DFT results

At the GW (G₀W₀@PBE) level, Mg3ZnO4 (C2/m) (+1.5% biaxial strain in the (001) plane) shows a computed min. direct gap of 5.269 eV.

According to LDA, InGa5P6 (P3m1) (+1.8% shear strain between [1-100] and [11-20]) has a computed min. direct gap of 0.717 eV.

According to GGA-PBEsol, Ta2AgSb3 (P-4m2, #115) has a min. optical phonon freq. at Γ (imag. as negative) of 85.83 cm^-1.

According to LDA, ordered RuGe0.5Si0.5 (P21, #4) (ε_[010] = -2.25%, uniaxial) (remark: doubtful: the gap is so narrow that the bands may be crossed or inverted) has a computed min. direct gap of 0.236 eV. As measured, unstrained RuGe0.5Si0.5 (alloy, P213) has a band gap of 0.2 eV (electrical transport).

According to SevenNet-0 (machine-learned potential), In3Ni6LiSb3 (P-6m2, #187) has an E_f of -0.23 eV per atom.

At the PBE0 level, Ga3B2N5 (I-4m2, #119) (+4.5% [001]/[110] shear strain) shows a computed energy gap of 4.93 eV.

At the PET-MAD-S 1.6 (machine-learned potential) level, Mo4WZrN6 (P3m1, #156) (ε_[1-100] = +2.4%, uniaxial) shows an elastic strain energy of 5.792 meV atom⁻¹ and a uniaxial tensile stress (negative in compression) of 7.359 GPa.

At the PBE+U level, Mn7NiCr4O16 (C222) shows an atomic volume of 11.3 Å³ per atom.

At the PET-MAD-S 1.6 (machine-learned potential) level, PbGe5 (P21, #4) (remark: without LO-TO splitting) shows a highest phonon wavenumber at q = 0 (without LO–TO splitting) of 253 cm^-1.

According to GGA-PBE, Mg10GeBi (C2, #5) has a minimum first-shell distance around Ge of 3.056 Å and a distance from Ge to its farthest first-shell neighbor of 3.237 Å.

According to GFN1-xTB (tight binding), Ni2PtCoSi4 (Pm, #6) (ε_biax = +2% in the (010) plane) (remark: doubtful: it relaxed to a cell whose proportions differ from the given one's by over 8%) has an atomic volume of 14.1 Å³ per atom.

According to r²SCAN+rVV10, ScBi2FeO6 (R3) has a computed energy gap of 1.84 eV.

According to HSE, a sheet of AsSbSeTe2 has a computed min. direct gap of 1.146 eV.

At the r²SCAN level, HfSnS4 (Cmmm) (-1.6% biaxial strain in the (001) plane) shows an atomic volume of 22.4 Å³ per atom.

At the r²SCAN level, ordered AlP0.75Sb0.25 (Cm, #8) (+2.4% [010]/[001] shear strain) shows a hole conductivity effective mass (directional harmonic mean) of 0.301 m₀, an elastic strain energy of 2.005 meV atom⁻¹ and a stress in shear of 1.189 GPa.

According to GFN1-xTB (tight binding), GaN (P63/mmc, #194) has an atomic volume of 11.3 Å³ per atom. In the lab, GaN (P63mc) shows a volume of 11.52 Å³/atom (diffraction).

At the LDA level, tetradymite-type Sb2SeTe2 (R-3m, #166) (ε_biax = +1.5% in the (0001) plane) shows an elastic strain energy of 3.297 meV atom⁻¹ and a mean in-plane stress σ∥ (positive = tensile) of 1.174 GPa.

At the SevenNet-0 (machine-learned potential) level, HfGeO4 (Pnc2, #30) shows an E_f of -2.57 eV per atom.

At the GGA-PBEsol level, Rh5B4 (P63/mmc, #194) (ε_biax = +1.2% in the (10-10) plane) shows a c lattice constant of 20.33 Å, a density of 9.601 g cm⁻³, an avg. NN distance rNN of 2.105 Å, a minimum first-shell distance around Rh of 2.056 Å, a distance from Rh to its farthest first-shell neighbor of 2.298 Å and an out-of-plane strain ε⊥ for the (10-10) orientation of -1.384 %. In the lab, unstrained Rh5B4 (hexagonal, P63/mmc) shows a = 3.306, c = 20.394 Å and a density of 9.6 g/cm³ (theoretical density).

According to GGA-PBE, Nb2O5 (Pbam, #55) (remark: doubtful: it includes the strain energy of another functional's geometry) has an E_f of -2.63 eV per atom. Experimentally, Nb2O5 (phase not stated) has a formation enthalpy of -455.2 kcal/mol (298 K, combustion calorimetry).

At the MACE-MPA-0 (machine-learned potential) level, HfBeSi (P63/mmc, #194) shows an atomic volume of 13.9 Å³ per atom.

At the SevenNet-l3i5 (machine-learned potential) level, NbZrN2 (P-6m2, #187) (remark: without LO-TO splitting) shows a highest phonon wavenumber at q = 0 (without LO–TO splitting) of 725 cm^-1.

According to PBE+U, GeTi3O8 (Pmmm, #47) has a CBM effective mass of 0.53 m₀.

According to revPBE, Ge2C (P3m1, #156) has an atomic volume of 15.9 Å³ per atom.